First-principles data

Li4Cu2Se3 (I-4m2) was studied in DD-r2SCANH with spin-orbit coupling, where its calculated bandgap energy equals 2.73 eV.

Within DFT-PBE, SrCeO3 (Pnma) is found to have a calculated bandgap energy of 2.26 eV.

AuScGe (F$\bar{4}$3m) was studied in hybrid DFT (HSE06), where its calculated bandgap energy equals 0.50 eV.

ilmenite-type LiAsO3 (R-3) was studied in hybrid DFT (HSE06), where its calculated bandgap energy equals 6.00 eV.

MgCl2·H2O (P21) was studied in rev-vdW-DF2, where its calculated bandgap energy equals 5.23 eV.

Sr2MgGe2O7 (P-421m) was studied in r2SCANh, where its calculated bandgap energy equals 5.31 eV.

Within r2SCAN+rVV10, PdNi$_{2}$Cs$_{2}$S$_{4}$ (Fmmm) is found to have a calculated bandgap energy of 1.24 eV.

Within DD-r2SCANH with spin-orbit coupling, LuNaRb$_{2}$F$_{6}$ (Fm$\bar{3}$m) is found to have a calculated bandgap energy of 12.43 eV.

CaTlF$_{3}$ (P4/nmm) was studied in hybrid DFT (HSE06), where its calculated bandgap energy equals 4.61 eV.

Within hybrid DFT (HSE06), Cs2TcBr6 (Fm-3m) is found to have a calculated bandgap energy of 2.73 eV.

PdAg$_{2}$Cl$_{6}$ (P$\bar{3}$1m) was studied in DD-r2SCANH with spin-orbit coupling, where its calculated bandgap energy equals 0.70 eV.

Tm6O7Se2 (P-3m1) was studied in hybrid DFT (HSE06) (remark: 4f levels left out), where its calculated bandgap energy equals 3.17 eV.

LiBi2SbO6 (R3) was studied in hybrid DFT (HSE06), where its calculated bandgap energy equals 4.48 eV.

Si$_{2}$H$_{5}$Cl$_{3}$ (Cm) was studied in r2SCAN+D4, where its calculated bandgap energy equals 6.05 eV.

Within hybrid DFT (HSE06), WTl$_{4}$O$_{5}$ (Cc) is found to have a calculated bandgap energy of 2.84 eV.

As measured, CdZnSe2 (alloy, F-43m) has a band gap of 2.1 eV (experimental value quoted from Adachi's 2009 compilation). CdZnSe2 (P-4m2) was studied in hybrid DFT (HSE06), where its calculated bandgap energy equals 1.80 eV.

Within DFT (r2SCAN), BaLi$_{2}$O$_{2}$ (Pnma) is found to have a calculated bandgap energy of 3.86 eV.

Within hybrid DFT (HSE06), γ-Li$_{3}$PS$_{4}$ is found to have a calculated bandgap energy of 3.93 eV.

Within hybrid DFT (HSE06), Ti2RhIrBi2 (I-42d) is found to have a calculated bandgap energy of 1.45 eV.

SnRbAs (P6$_{3}$mc) was studied in hybrid DFT (HSE06), where its calculated bandgap energy equals 0.77 eV.

Within hybrid DFT (HSE06), Cs2Rb3AgAu4 (R-3m) is found to have a calculated bandgap energy of 0.00 eV.

Within hybrid DFT (HSE06), AuK$_{5}$P$_{2}$ (P6$_{3}$/mmc) is found to have a calculated bandgap energy of 1.23 eV.

Ni$_{6}$Sc$_{2}$B (P4/mmm) was studied in DFT (r2SCAN), where its calculated bandgap energy equals 0.00 eV.

ordered Sr$_{0.2}$Ca$_{0.8}$O (R$\bar{3}$m) was studied in an optimally tuned hybrid with spin-orbit coupling, where its calculated bandgap energy equals 6.09 eV.

Within r2SCAN+rVV10, SrCrO2 (P4/mmm) is found to have a calculated bandgap energy of 0.50 eV.

When AgGaO2 (3-layer polytype, R-3m) is measured, the band gap is 2.5 eV (powder, diffuse reflectance). 2H-AgGaO2 (P63/mmc) was studied in hybrid DFT (HSE06), where its calculated bandgap energy equals 2.06 eV.

BiGdI$_{6}$ (R$\bar{3}$) was studied in r2SCAN+rVV10, where its calculated bandgap energy equals 2.30 eV.

Ba4PbBi3O12 (R-3) was studied in DFT (r2SCAN), where its calculated bandgap energy equals 0.00 eV.

Measurements on Ba2BiNbO6 (double perovskite, R-3) find a band gap of 2.8 eV (film, 300 K, UV-vis-NIR absorption). Within DFT (r2SCAN), Ba2BiNbO6 (Fm-3m) is found to have a calculated bandgap energy of 2.49 eV.

Within HSEsol, AuCuRb$_{2}$Br$_{6}$ (C2/m) is found to have a calculated bandgap energy of 1.29 eV.

Measurements on AlP (F-43m) find a band gap of 2.45 eV (300 K). Within GW (G0W0 from r2SCAN), 2H-AlP (start: r²SCAN) is found to have a calculated bandgap energy of 3.04 eV.

Measurements on WCaSr2O6 (P21/c) find an optical gap of 3.6 eV (at room temperature, from the onset of optical absorption). Within hybrid DFT (HSE06), WCaSr$_{2}$O$_{6}$ (Imm2) is found to have a calculated bandgap energy of 4.25 eV.